Ag$_{2}$MoI$_{4}$O$_{14}$ (C2/c) by HSE06 -> formation enthalpy -0.52 eV atom⁻¹
B$_{6}$P (R-3m) by PBE+D3 -> average volume per atom 8.6 Å^3/atom
Heusler Pd$_{2}$TiSn (Fm-3m) by LAK -> net spin moment 0.00 μB per atom
α-GaN by revTPSS -> average volume per atom 11.6 Å^3/atom [expt.: volume 11.52 Å³/atom (diffraction)]
CsGdHgSe3 (Cmcm) by optB88-vdW -> formation enthalpy -1.30 eV atom⁻¹
calcite (CaCO$_{3}$) by HSE06 -> theoretical band gap 7.12 eV
Fe$_{2}$(SeO$_{3}$)$_{3}$ (P6$_{3}$/m) by r2SCAN+D3 (remark: D3 may have made this false; in its own antiferromagnetic order) -> net spin moment 0.00 μB per atom
langbeinite-type Tl$_{2}$Cd$_{2}$(SO$_{4}$)$_{3}$ by r2SCAN0 -> theoretical band gap 7.08 eV
elpasolite Cs$_{2}$AgBiBr$_{6}$ by r2SCANh -> aggregate shear modulus 9.62 GPa, effective isotropic Young modulus Y 25.6 GPa, ν$_{iso}$ 0.328, elastic constant C$_{11}$ 41.6 GPa, elastic constant C$_{12}$ 16.3 GPa, elastic constant C$_{13}$ 16.3 GPa [expt.: Young's modulus 22.6 GPa, C11 40.2 GPa (single crystal, 293 K, Brillouin light scattering), C12 19.4 GPa (single crystal, 293 K, Brillouin light scattering)]
cubic InP (F-43m) by HSE06 -> Debye characteristic temperature 310 K [expt.: Debye temperature 420 K]
LiCaAlF$_{6}$ (LiCAF) by PBE+D3 -> elastic constant C$_{33}$ 106 GPa, elastic constant C$_{44}$ 49.8 GPa, elastic constant C$_{66}$ 37.2 GPa
monoclinic K3SmAs2S8 (C2/c, no. 15) by r2SCAN+D3 -> formation enthalpy -1.10 eV atom⁻¹